1. wurtzite aluminum arsenide, +2% isotropic strain within the (0001) plane: DFT-PBE V/N 24 Å^3/atom; vs measured: unstrained AlAs (F-43m): volume 22.67 Å³/atom (diffraction)
2. orthorhombic Pt3Pd2Ge2Si3 (#65): AM05 (remark: doubtful: it includes the strain energy of another functional's geometry) E_form -0.3 eV atom⁻¹
3. orthorhombic ZnHgH3F (#38): PBE+D3(BJ) mass density 6.432 g/cc, mean nearest-neighbor separation 1.706 Å, unit-cell parameter a 3.403 Å, unit-cell edge length b 6.285 Å, unit-cell parameter c 6.952 Å, avg. NN distance at the Zn site (6 neighbors) 2.070 Å
4. rhombohedral Pb3Ge2Se5 (#166), under an applied pressure of 2 GPa: r2SCAN+rVV10 V/N 25 Å^3/atom
5. tetragonal ordered GaP0.6As0.4 (#119): PET-OMAD-S (machine-learned potential) V/N 21 Å^3/atom
6. In4PAs3 (Cmm2), +1.2% biaxial strain in the (100) plane: DFT-PBE unit-cell parameter a 8.606 Å, unit-cell edge length b 17.54 Å, unit-cell parameter c 6.200 Å, mass density 5.075 g/cc, mean nearest-neighbor separation 2.642 Å, d_min(As–first shell) 2.673 Å
7. wurtzite gallium nitride, -1.2% isotropic strain within the (11-20) plane: GW (G0W0@PBE) computed E_g^dir 2.871 eV; vs measured: unstrained GaN (P63mc): band gap 3.3 eV (298 K)
8. monoclinic PdPtGeSi (#6), +1% isotropic strain within the (001) plane: DFT-PBE V/N 16 Å^3/atom
9. rhombohedral Hf3Si3N8 (#146): DFT-PBEsol (remark: doubtful) effective mass of electrons 1.00 m_0
10. ZnSiN2 (R-3m), -1% biaxial strain in the (0001) plane: DFT-PBE lowest zone-center optical phonon frequency (negative if imaginary) 83.29 cm-1, average high-frequency dielectric constant 6.820, zero-frequency electronic refractive index (directional average) 2.612, linear birefringence (e-ray index minus o-ray index) 0.221; vs measured: ZnSiN2 (Pna21): refractive index 2.179 (film, at 676.4 nm, in the basal plane, TE min guided mode, assumed to be n_x)
11. trigonal Ge2InGaTe5 (#156): DFT (r2SCAN) (remark: doubtful: it includes the strain energy of another functional's geometry) E_form -0.2 eV atom⁻¹
12. cubic Ni5ZnO8 (#216): PBE+U net spin moment 0.1 μB per atom
13. Sr2FeCuO6 (Fm-3m), +2.4% uniaxial strain along [111], other dimensions held: DFT-PBEsol electronic density of states near the Fermi level (within about 0.2 eV) 0.460 states/eV per atom, spin polarization around the Fermi energy -38.86 %, maximum local spin moment 2.327 Bohr magnetons, strain-induced change in total energy 4.649 meV per atom
14. tetragonal iron distannide (#123): DFT-PBE (remark: without LO-TO splitting) highest-frequency Γ mode without LO–TO splitting 180 cm-1
15. TlCu4Se3 (P4/mmm): DFT (LDA) V/N 18 Å^3/atom
16. trigonal ordered In0.5Sc0.5N (#156): PET-OMat-S (machine-learned potential) E_form -0.8 eV atom⁻¹